[SevenNet-0 (machine-learned potential)] orthorhombic ordered Ba0.5Sr0.5ZrO3 (space group Amm2, No. 38), -2.4% uniaxial strain along [001]: volume = 15.0 Å³ per atom
[PET-MAD-S 1.6 (machine-learned potential)] trigonal Sn2SiGe3 (space group P3m1, No. 156): volume = 26.3 Å³ per atom
[SevenNet-0 (machine-learned potential)] tetragonal ordered Hf0.5Ti0.5O2 (space group I-4m2, No. 119), at 5 GPa: volume = 12.7 Å³ per atom
[PBEsol] rhombohedral WSiC2 (space group R3m, No. 160): volume = 11.5 Å³ per atom
[PET-OMat-S (machine-learned potential)] rhombohedral ordered Sn0.5Si2.5N4 (space group R-3m, No. 166): volume = 9.3 Å³ per atom
[CHGNet 0.3.0+D3(BJ) (machine-learned potential)] rhombohedral Sb2Te3 (space group R-3m, No. 166): volume = 31.6 Å³ per atom; vs experiment: volume 31.97 Å³/atom (302 K, diffraction)
[PBEsol] wurtzite ZnS (space group P63mc): volume = 19.2 Å³ per atom; vs experiment: volume 19.81 Å³/atom (diffraction)
[rigid-ion Morse (force field)] cubic TiSrO3 (space group Pm-3m, No. 221), -1.6% uniaxial strain along [111]: volume = 12.0 Å³ per atom; vs experiment: unstrained TiSrO3 (Pm-3m): volume 11.85 Å³/atom (diffraction)